Calculated properties

formula & space group & system & experimental value & theory & remark & computed bandgap [eV] \\
\hline
Mg3ZnSi4As8 & P1 & - & - & hybrid DFT (HSE06) & - & 1.91 \\
Cu3N & Pm-3m & - & band gap = 1.75 eV & SCAN & - & 0.25 \\
Mn$_{6}$InGaC$_{2}$ & Fm$\bar{3}$m & - & - & hybrid DFT (HSE06) & - & 0.00 \\
Ba$_{2}$AlGeP & P2$_{1}$/m & - & - & hybrid DFT (HSE06) & - & 0.18 \\
InBiTe2 & R-3m & - & - & DFT (r2SCAN) & - & 0.00 \\
KNaIn$_{2}$Si$_{2}$ & P4mm & - & - & HSEsol & - & 0.00 \\
Rb$_{2}$AuBr & R$\bar{3}$m & - & - & hybrid DFT (HSE06) & - & 3.24 \\
SnGe$_{2}$C & R3m & at 6 GPa & - & hybrid DFT (HSE06) & - & 0.00 \\
Ga$_{4}$AlP$_{4}$As & I$\bar{4}$m2 & - & - & hybrid DFT (HSE06) & - & 2.11 \\
3R-tungsten disulfide & - & +4.5% shear strain between [1-100] and [11-20] & unstrained WS2 (3R, R3m): optical gap = 2.07 eV & DD-PBE0 & - & 1.42 \\
ZnCo$_{3}$Ge$_{2}$ & P6/mmm & - & - & HSE03 & - & 0.00 \\
Sn$_{3}$Si$_{7}$ & Imm2 & - & - & hybrid DFT (HSE06) & - & 0.00 \\
Mg$_{2}$ZnO$_{3}$ & P4/nmm & - & - & M06-SX & - & 4.59 \\
KLiNb$_{2}$O$_{6}$ & R3 & - & - & DFT (r2SCAN) & - & 3.26 \\
half-Heusler TiPdGe & - & - & - & r2SCAN0 & - & 1.75 \\
SnSi$_{5}$N$_{8}$ & Pm & - & - & MVS & - & 4.10 \\
Y4AgCd & P4/mmm & on the lattice of Y4AgIn & - & hybrid DFT (HSE06) & - & 0.00 \\
AlIn$_{3}$N$_{2}$PAs & P1 & -2% uniaxial strain along [001] & - & hybrid DFT (HSE06) & - & 0.95 \\
Sn$_{2}$Pt$_{2}$S$_{6}$TeSe & Cm & - & - & HSE06+D3(BJ) & - & 0.83 \\
scandium chloride & R$\bar{3}$ & - & - & HSE06+D3 & - & 5.36 \\
KLiSnS$_{2}$ & C2/m & - & - & DFT-PBEsol & - & 1.46 \\
InGaN$_{2}$ & R$\bar{3}$m & +1.6% biaxial strain in the (10-10) plane, other dimensions held & In0.5Ga0.5N (alloy, wurtzite, P63mc): band gap = 1.75 eV (film, 295 K, optical absorption) & hybrid DFT (HSE06) & - & 1.48 \\
AlB5N6 & P3m1 & +1.5% biaxial strain in the (0001) plane & - & optB86b-vdW & - & 3.75 \\
B$_{5}$Bi$_{2}$As$_{2}$Sb & R3m & - & - & HISS & - & 1.16 \\
Pb4Se3Te & R-3m & - & - & HISS & - & 0.97 \\
TiRuCoGa & F$\bar{4}$3m & - & - & hybrid DFT (HSE06) & doubtful & 0.46 \\
NaAu$_{3}$HfTe$_{4}$ & P$\bar{4}$3m & - & - & WC & - & 0.47 \\
Cr$_{3}$S$_{2}$ & I4/mmm & - & - & PBEsol+DMFT & - & 0.00 \\
silicon carbide & P3m1 & +1.5% biaxial strain in the (11-20) plane & unstrained SiC (3C): band gap = 2.3 eV (indirect; same value listed for 0 K and room temperature) & QSGW & - & 2.83 \\
YAgTe$_{2}$ & P2/m & - & - & DD-RSH-CAM+SOC & - & 1.26 \\
Cs2Ag3H5 & C2/m & on the lattice of Cs2Na3H5 & - & DFT (r2SCAN) & - & 1.26 \\
Na$_{4}$Be$_{4}$AsP$_{3}$ & I4mm & - & - & evGW@r2SCAN & - & 2.64 \\